We ran PBE on vacancy-ordered double perovskite Rb2PtCl6 [Fm-3m] and found that its volume per atom is 30 Å3/atom. Experiment gives it a volume of 26.81 Å³/atom (diffraction).
When MnS2 [Pnnm] is calculated with r2SCAN, the net magnetic moment μ is 0.0 μB per atom.
When O3-KCrS2 (-3.6% (0001) biaxial strain) is calculated with TASK, the net magnetic moment μ is 0.8 μB per atom.
When VNbS4 [P-6m2] is calculated with rVV10, the volume per atom is 19 Å3/atom.